{"formula": "FeTe", "sg": "Fm-3m", "xc": "LDA", "remark": "not the ground state", "volume per atom [Å³ per atom]": 18.5, "observed": "FeTe (P63/mmc): volume 17.67 Å³/atom (diffraction)"}
{"formula": "marcasite FeS2", "sg": "Pnnm, orthorhombic", "xc": "PBE", "volume per atom [Å³ per atom]": 13.6, "observed": "volume 13.61 Å³/atom (diffraction)"}
{"formula": "greenockite (CdS)", "case": "-2.4% uniaxial deformation along [0001]", "xc": "PET-OMAD-S (machine-learned potential)", "volume per atom [Å³ per atom]": 24.5, "observed": "unstrained CdS (P63mc): volume 25.12 Å³/atom (diffraction)"}
{"formula": "Ba2NbZrO6", "sg": "P4/mmm, tetragonal", "xc": "r2SCAN", "volume per atom [Å³ per atom]": 14.3}
{"formula": "SiIn", "sg": "P6_3mc, hexagonal", "xc": "PET-OMAD-S (machine-learned potential)", "volume per atom [Å³ per atom]": 26.4}
{"formula": "ilmenite-type MnSnO3", "case": "12 GPa", "xc": "SevenNet-0 (machine-learned potential)", "volume per atom [Å³ per atom]": 11.6, "observed": "MnSnO3 (R-3) at ambient pressure: volume 12.02 Å³/atom (diffraction)"}
{"formula": "AuCu2Cl3", "sg": "P3m1, trigonal", "xc": "LDA", "volume per atom [Å³ per atom]": 18.7}
{"formula": "Ni3Si", "sg": "Pm-3m, cubic", "xc": "GFN1-xTB (tight binding)", "volume per atom [Å³ per atom]": 12.7}
{"formula": "HfZr2GeO8", "sg": "Cm, monoclinic", "xc": "SevenNet-0 (machine-learned potential)", "volume per atom [Å³ per atom]": 13.8}
{"formula": "InGaAl4N6", "sg": "Cm, monoclinic", "xc": "PBE", "volume per atom [Å³ per atom]": 11.6}
{"formula": "SnGaSbS4", "sg": "I-4m2, tetragonal", "xc": "PET-MAD-S 1.6 (machine-learned potential)", "volume per atom [Å³ per atom]": 22.2}
{"formula": "cubic SrTiO3", "case": "under biaxial strain of +1.5% in the (111) plane", "xc": "PET-OMAD-S (machine-learned potential)", "volume per atom [Å³ per atom]": 12.0, "observed": "unstrained SrTiO3 (Pm-3m): volume 11.91 Å³/atom (diffraction)"}
{"formula": "LiBeAs", "sg": "P6_3/mmc, hexagonal", "xc": "PET-MAD-S 1.6 (machine-learned potential)", "volume per atom [Å³ per atom]": 15.8, "observed": "LiBeAs (P4/nmm): volume 14.57 Å³/atom (diffraction)"}
{"formula": "HP3-SiS2", "case": "-4.5% uniaxial deformation along [100]", "xc": "LDA", "volume per atom [Å³ per atom]": 20.2, "observed": "unstrained SiS2 (I-42d): volume 21.34 Å³/atom (diffraction)"}
{"formula": "Sr4V3O10", "sg": "I4/mmm, tetragonal", "case": "under biaxial strain of +1% in the (001) plane", "xc": "SevenNet-l3i5 (machine-learned potential)", "volume per atom [Å³ per atom]": 13.0}
{"formula": "Ge5Si3", "sg": "Cm", "xc": "Tersoff (force field)", "volume per atom [Å³ per atom]": 21.6}
{"formula": "ThPb", "sg": "I4_1/amd, tetragonal", "xc": "r2SCAN", "volume per atom [Å³ per atom]": 30.8, "observed": "volume 29.15 Å³/atom (diffraction)"}
{"formula": "PdNi3", "sg": "Cmmm, orthorhombic", "case": "-1% uniaxial deformation along [001]", "xc": "MACE-MPA-0 (machine-learned potential)", "volume per atom [Å³ per atom]": 12.1}
{"formula": "LiAgSn2", "sg": "P-3m1, trigonal", "case": "0.5 GPa", "xc": "PBE", "volume per atom [Å³ per atom]": 22.9}
{"formula": "K10N3Cl", "sg": "P-6m2", "xc": "PBEsol", "remark": "doubtful", "volume per atom [Å³ per atom]": 35.5}
{"formula": "ordered InP0.5As0.5", "sg": "F-43m, cubic", "xc": "optB88-vdW", "volume per atom [Å³ per atom]": 28.3}
{"formula": "InGaSbAs", "sg": "R3m", "xc": "PBE+D3(BJ)", "volume per atom [Å³ per atom]": 28.9}
{"formula": "Cd4SSeTe2", "sg": "Pm, monoclinic", "xc": "PBE", "volume per atom [Å³ per atom]": 32.0}
{"formula": "ε-FeSi", "sg": "P2_13, cubic", "case": "under biaxial strain of -1% in the (111) plane", "xc": "r2SCAN", "volume per atom [Å³ per atom]": 10.5}
{"formula": "ordered SnS0.5Se1.5", "sg": "P-3m1, trigonal", "case": "under biaxial strain of +0.5% in the (0001) plane", "xc": "r²SCAN+D3(BJ)", "volume per atom [Å³ per atom]": 25.6}
{"formula": "MgPt", "sg": "Pm-3m, cubic", "xc": "PBE", "volume per atom [Å³ per atom]": 16.1}
{"formula": "AsPN2Cl4", "sg": "Cm, monoclinic", "xc": "PBE+D3(BJ)", "volume per atom [Å³ per atom]": 23.8}
{"formula": "ZnGeN2", "sg": "P-6m2, hexagonal", "xc": "vdW-DF", "volume per atom [Å³ per atom]": 14.7, "observed": "ZnGeN2 (Pna21): volume 11.40 Å³/atom (diffraction)"}
{"formula": "Ca6SiGeO2", "sg": "Imm2, orthorhombic", "case": "+1.6% uniaxial deformation along [100]", "xc": "MACE-MPA-0 (machine-learned potential)", "volume per atom [Å³ per atom]": 21.8}
{"formula": "Mo6InS8 Chevrel phase", "case": "under biaxial strain of -1.5% in the (0001) plane", "xc": "PET-OMat-S (machine-learned potential)", "volume per atom [Å³ per atom]": 18.5}
{"formula": "ordered Zr0.5Ti0.5N", "sg": "P4/mmm, tetragonal", "case": "under biaxial strain of +1.2% in the (001) plane", "xc": "MACE-MPA-0 (machine-learned potential)", "volume per atom [Å³ per atom]": 11.3}
{"formula": "Sn4C3Ge", "sg": "R3m, rhombohedral", "xc": "rev-vdW-DF2", "volume per atom [Å³ per atom]": 19.0}